DFT results

Compound, Space group, Case, measured, Method, Remark, ΔH_f [eV atom⁻¹]
C24H14N2O2S2, "P21/c, no. 14", -, -, mBEEF, doubtful: it includes the strain energy of another functional's geometry, -0.10
TaTi2S2Se4, P3m1, -, -, LDA, doubtful: it includes the strain energy of another functional's geometry, -1.11
AsS2, R-3m, -, -, optB86b-vdW, -, -0.11
Ag2CdSiSSe3, "Cm, no. 8", -, -, MACE-MPA-0 (machine-learned potential), -, -0.39
NbMoWReSe8, "Pmm2, no. 25", -, -, vdW-DF, -, -0.48
AgMnTiS4, "Imma, no. 74", -, -, HSE06, doubtful: it includes the strain energy of another functional's geometry, -0.88
NaZnCdInS4, P1, P1 order with 60% unlike pairs, -, PBEsol, doubtful: it relaxed to a cell whose proportions differ from the given one's by over 8%, -0.73
Sr3Bi2O8, "R-3m, no. 166", -, -, LDA, doubtful: it includes the strain energy of another functional's geometry, -1.96
Zn7S5SeTe, "R3m, no. 160", -, -, r2SCAN, -, -0.56
Ta3Mn5Co3Zn, "P3m1, no. 156", -, -, LDA, doubtful: it includes the strain energy of another functional's geometry, -0.24
LaIrPb2, Cmcm, -, -, LDA, doubtful: it includes the strain energy of another functional's geometry, -0.30
MnCo2Al, "Pm-3m, no. 221", -, "MnCo2Al (alloy, Pm-3m): formation enthalpy -110.4 kJ/mol (298 K, high-temperature direct synthesis calorimetry)", r2SCAN, -, -0.34
LaRu2Si, Cmcm, -, -, BLYP, doubtful: it includes the strain energy of another functional's geometry, -0.55
In2AlS4, "I-4, no. 82", -, -, r2SCAN, -, -0.80
Ru6Al2GaB6, "C2/m, no. 12", -, -, SevenNet-0 (machine-learned potential), doubtful: it relaxed to a cell whose proportions differ from the given one's by over 8%, -0.37
Ti5Ni3, Im-3m, -, -, mBEEF, -, -0.22
zinc diarsenide, "P-3m1, no. 164", -, "ZnAs2 (P21/c): formation enthalpy -73.61 kJ/mol, or -0.2543 eV/atom (emf of a molten-salt cell)", r2SCAN, -, 0.11
WO2, Fm-3m, -, WO2 (P21/c): formation enthalpy -560.7 kJ/mol (298 K), TM, doubtful: it includes the strain energy of another functional's geometry, -1.40
VSiC2, "P3m1, no. 156", -, -, HSE06, doubtful: it includes the strain energy of another functional's geometry, -0.03
ordered Ta0.25Nb0.75P, "Cm, no. 8", -, -, revTPSS, doubtful: it includes the strain energy of another functional's geometry, -1.05
CaMnAsH, "P4/nmm, no. 129", -, -, HSE06, doubtful: it includes the strain energy of another functional's geometry, -0.45
TiRu2Ni, "I-4m2, no. 119", -, -, LDA, doubtful: it includes the strain energy of another functional's geometry, -0.24
LiZrPdIn, "P-43m, no. 215", -, -, WC, doubtful: it includes the strain energy of another functional's geometry, -0.50
CdCu4O5, "I4/mmm, no. 139", -, -, PBEsol, -, -0.56
Mg2Au2Ga, Immm, -, -, HSE06, doubtful: it includes the strain energy of another functional's geometry, -0.43
TiCuSiP, "P4/nmm, no. 129", -, -, HSE06, doubtful: it includes the strain energy of another functional's geometry, -0.63
UB2C, "Pmma, no. 51", -, -, PET-OMat-S (machine-learned potential), -, -0.45
Ge2Si, I4/mcm, -, -, MACE-MPA-0 (machine-learned potential), -, 0.40
CaPt2AlGa, "P4/nmm, no. 129", -, -, r2SCAN, -, -1.05
Co4Rh, I4/m, -, -, optPBE-vdW, -, 0.04
Al2STe2, "C2/m, no. 12", -, -, MACE-MPA-0 (machine-learned potential), doubtful: it includes the strain energy of another functional's geometry, -0.66
Ir5Ga3, "Cmmm, no. 65", -, -, BLYP, doubtful: it includes the strain energy of another functional's geometry, -0.08